Task: estimate the WC result for cubic ScGd3O (space group Pm-3m, No. 221) (remark: not the ground state).
Answer: magnetic moment 4.32 μB/atom

Task: estimate the optB88-vdW result for rhombohedral NiCoLa2O6 (space group R-3, No. 148).
Answer: magnetic moment 0.22 μB/atom

Task: estimate the vdW-DF2 result for L12 GaFe3 (under biaxial strain of +2% in the (001) plane, other dimensions fixed).
Answer: magnetic moment 1.75 μB/atom

Task: estimate the r2SCAN+rVV10 result for cubic Tl2MoNaF6 (space group Fm-3m, No. 225) (under biaxial strain of -1% in the (111) plane).
Answer: magnetic moment 0.30 μB/atom

Task: estimate the rVV10 result for HfVTi2S8 (space group P3m1) (on the lattice of HfZrTi2S8).
Answer: magnetic moment 0.09 μB/atom

Task: estimate the PBEsol+SOC result for B20 CrGe.
Answer: magnetic moment 0.37 μB/atom

Q: What does rVV10 give for triclinic CuC2N2S2 (space group P-1, No. 2)?
A: The magnetic moment is 0.00 μB/atom.

Task: estimate the DFT-r2SCAN result for orthorhombic NiMnCo2B2 (space group Fmm2, No. 42) (under +2.25% shear between [001] and [100]).
Answer: magnetic moment 1.08 μB/atom

Task: estimate the DFT-r2SCAN result for cubic NiBa2TeO6 (space group Fm-3m, No. 225) (remark: not the ground state).
Answer: magnetic moment 0.20 μB/atom

Q: What does DFT-HSE06 give for orthorhombic CrTe2 (space group Cmcm, No. 63)?
A: The magnetic moment is 0.00 μB/atom.
In the lab, CrTe2 (P-3m1) shows a saturation moment per atom of 0.5667 μB.

Q: What does DFT-PBEsol give for tetragonal RhIr2Fe (space group I-4m2, No. 119) (pressure: 2 GPa)?
A: The magnetic moment is 0.66 μB/atom.

Task: estimate the DFT-PBEsol result for Ba2IrNiO6 (space group Fm-3m) (+2% biaxial strain in the (001) plane) (remark: doubtful: two programs disagree under PBEsol).
Answer: magnetic moment 0.48 μB/atom

Task: estimate the DFT-HSE06 result for cubic AgNi3 (space group Pm-3m, No. 221).
Answer: magnetic moment 0.53 μB/atom

Task: estimate the PBEsol+U result for trigonal GaMnInF6 (space group P312, No. 149).
Answer: magnetic moment 0.56 μB/atom

Q: What does DFT-PBEsol give for tetragonal AlCu2AgO4 (space group I-42m, No. 121)?
A: The magnetic moment is 0.25 μB/atom.

Task: estimate the DFT (LDA) result for rhombohedral SnNiF6 (space group R-3, No. 148) ([0001] axis strained uniaxially by -1%).
Answer: magnetic moment 0.25 μB/atom

Task: estimate the mBEEF result for rhombohedral Ni4CaO8 (space group R-3m, No. 166) (under biaxial strain of +0.5% in the (0001) plane).
Answer: magnetic moment 0.15 μB/atom

Q: What does DFT (LDA) give for cubic PbMn3 (space group Fm-3m, No. 225) (fixed Mn3Ge cell) (remark: doubtful)?
A: The magnetic moment is 0.28 μB/atom.

Q: What does DFT-r2SCAN give for CsCl-type RhMn?
A: The magnetic moment is 2.07 μB/atom.

Task: estimate the HSE03 result for FrOsF6 (space group R-3m).
Answer: magnetic moment 0.38 μB/atom

Q: What does BEEF-vdW give for CuNiGe3O8 (space group Cm) (-1.5% biaxial strain in the (100) plane)?
A: The magnetic moment is 0.23 μB/atom.

Task: estimate the HISS result for cubic Pb4Cr (space group Im-3m, No. 229) (remark: not the ground state).
Answer: magnetic moment 0.74 μB/atom

Q: What does DFT-r2SCAN give for monoclinic MoSrF6 (space group C2/m, No. 12) (under biaxial strain of +1.5% in the (100) plane, other dimensions fixed) (remark: doubtful: it relaxed to a cell whose proportions differ from the given one's by over 8%)?
A: The magnetic moment is 0.25 μB/atom.

Task: estimate the DFT-r2SCAN result for cubic CdMn4Nb (space group F-43m, No. 216) (fixed NbMn4In cell).
Answer: magnetic moment 2.17 μB/atom